{"compound": "rocksalt cadmium selenide", "system": "(110) face, 4.0 Å film", "method": "PBE", "calculated smallest direct gap [eV]": 0.875, "measured": "bulk CdSe (hexagonal, P63mc): band gap = 1.74 eV"}
{"compound": "Ge2 Se1 Sn1 Te2", "space_group": "P3m1", "system": "(11-20) face, 6.3 Å film", "method": "GLLB-SC", "remark": "doubtful: the result may have an error that comes from the set-up or the analysis", "calculated smallest direct gap [eV]": 1.184}
{"compound": "Hf3ZrSe8", "space_group": "C2/m", "method": "PBE+D3(BJ)", "calculated smallest direct gap [eV]": 0.395}
{"compound": "Al1 Ga2 N3", "space_group": "P3m1", "method": "r²SCAN+rVV10", "calculated smallest direct gap [eV]": 2.546, "measured": "Al1 Ga2 N3 (alloy, P63mc): band gap = 4.09 eV (film, photoluminescence peak)"}
{"compound": "GeSiN2O", "space_group": "P21", "system": "(100) surface, 14.4 Å film", "method": "PBE0@PBE", "calculated smallest direct gap [eV]": 5.297}
{"compound": "S1 Se1 Sn1", "space_group": "P3m1", "method": "HSEsol", "calculated smallest direct gap [eV]": 1.536}
{"compound": "Ga1 In1 S2", "space_group": "P-3m1", "system": "two-dimensional crystal, 2 layers", "method": "r²SCAN+D3(BJ)", "calculated smallest direct gap [eV]": 2.040}
{"compound": "HfSnO4", "space_group": "Cmmm", "method": "PBE", "calculated smallest direct gap [eV]": 2.152}
{"compound": "Al1 As2 Ga1", "space_group": "Pmn2_1", "system": "(100) face, 10.1 Å film", "method": "HSE06@PBE", "calculated smallest direct gap [eV]": 1.437}
{"compound": "γ-TaNO", "method": "LDA", "calculated smallest direct gap [eV]": 2.327, "measured": "smallest direct gap = 2.59 eV (powder, optical)"}
{"compound": "2H-SiGe", "system": "(11-20) face, 11.9 Å film, hydrogen-capped", "method": "HSE06@PBE", "calculated smallest direct gap [eV]": 2.185}
{"compound": "Cd1 Se2 Zn1", "space_group": "Pmc2_1", "system": "(010) face, 21.6 Å film", "method": "PBEsol+U", "calculated smallest direct gap [eV]": 1.183, "measured": "bulk Cd1 Se2 Zn1 (alloy, F-43m): band gap = 2.1 eV (experimental value quoted from Adachi's 2009 compilation)"}
{"compound": "wurtzite ZnO", "space_group": "P63mc", "system": "(10-10) surface, 8.5 Å film", "method": "HSE06@PBE", "calculated smallest direct gap [eV]": 2.631, "measured": "bulk ZnO (adamantine, P63mc): band gap = 3.3 eV (300 K)"}
{"compound": "rutile titania", "system": "(100) face, 6.9 Å film", "method": "WC", "calculated smallest direct gap [eV]": 2.142, "measured": "bulk TiO2 (rutile, P42/mnm): smallest direct gap = 3.2 eV"}
{"compound": "O5 Ta1 V1", "space_group": "P2_1/m", "method": "HSE06", "calculated smallest direct gap [eV]": 3.186}
{"compound": "ferroelectric LN", "system": "(11-20) face, 10.3 Å film", "method": "HSE06@PBE", "calculated smallest direct gap [eV]": 5.050, "measured": "bulk LiNbO3 (R3c): smallest direct gap = 3.8 eV (single crystal, optical absorption)"}
{"compound": "ScAlN2", "space_group": "R-3m", "system": "(10-10) surface, 4.3 Å film", "method": "PBE", "remark": "doubtful: the gap is so narrow that the bands may be crossed or inverted", "calculated smallest direct gap [eV]": 0.119}
{"compound": "In2SbBi", "system": "(11-20) film, about 7 Å thick ({110} on the underlying cubic axes), with As for the outermost Bi", "method": "HSE06", "calculated smallest direct gap [eV]": 0.890}
{"compound": "TlGaSeTe", "space_group": "P4/mbm", "system": "(100) surface, 12.7 Å film", "method": "HSE06@PBE", "calculated smallest direct gap [eV]": 1.272}
{"compound": "Al1 As5 Ga4", "space_group": "Cm", "method": "PBE", "calculated smallest direct gap [eV]": 0.453, "measured": "Al0.2Ga0.8As (alloy, F-43m): band gap = 1.76 eV (film, low temperature, -400 mV bias, photocurrent onset)"}
{"compound": "S2 Tl1 Y1", "space_group": "R-3m", "system": "(11-20) face, 5.9 Å film", "method": "HSE06@PBE", "calculated smallest direct gap [eV]": 2.119}
{"compound": "Al1 Hg1 In1 O4", "space_group": "R3m", "system": "(11-20) face, 8.4 Å film", "method": "PBE", "calculated smallest direct gap [eV]": 1.175}
{"compound": "Al3 As1 N1 P1", "space_group": "P3m1", "system": "(11-20) face, 5.5 Å film", "method": "HSEsol", "calculated smallest direct gap [eV]": 1.430}
{"compound": "InAlPAs", "space_group": "R3m", "system": "(11-20) surface, 6.2 Å film", "method": "HSE06", "calculated smallest direct gap [eV]": 1.120}
{"compound": "Mg3 Se1 Te2", "space_group": "P6_3mc", "system": "(10-10) face, 7.8 Å film", "method": "HSE06@PBE", "calculated smallest direct gap [eV]": 3.010}
{"compound": "Ge1 Se1 Sn1 Te1", "space_group": "P4mm", "system": "(110) face, 11.8 Å film", "method": "PBE", "calculated smallest direct gap [eV]": 0.655}
{"compound": "Al1 In2 Sb3", "space_group": "I-4m2", "method": "HSE06@PBE", "calculated smallest direct gap [eV]": 0.771}
{"compound": "PdSeS", "space_group": "Pca21", "system": "(100) surface, 8.7 Å film", "method": "HSE06", "calculated smallest direct gap [eV]": 0.669, "measured": "bulk PdSeS (alloy, Pbca): band gap = 0.65 eV"}
{"compound": "Ba1 Hf1 O6 Sr1 Zr1", "space_group": "I-4", "system": "(100) face, 11.7 Å film", "method": "revTPSS", "calculated smallest direct gap [eV]": 3.815}
{"compound": "indium(III) phosphide", "system": "thin (110)-oriented layer, about 12 Å thick", "method": "HSE06@PBE", "calculated smallest direct gap [eV]": 1.837}
{"compound": "Al1 Ga1 P1 Sb1", "space_group": "R3m", "method": "revPBE", "calculated smallest direct gap [eV]": 0.507}
{"compound": "2H-zinc sulphide", "system": "(10-10) face, 13.1 Å film", "method": "HSE06@PBE", "calculated smallest direct gap [eV]": 3.481, "measured": "bulk ZnS (2H, P63mc): band gap = 3.91 eV (2 K, gap at Gamma)"}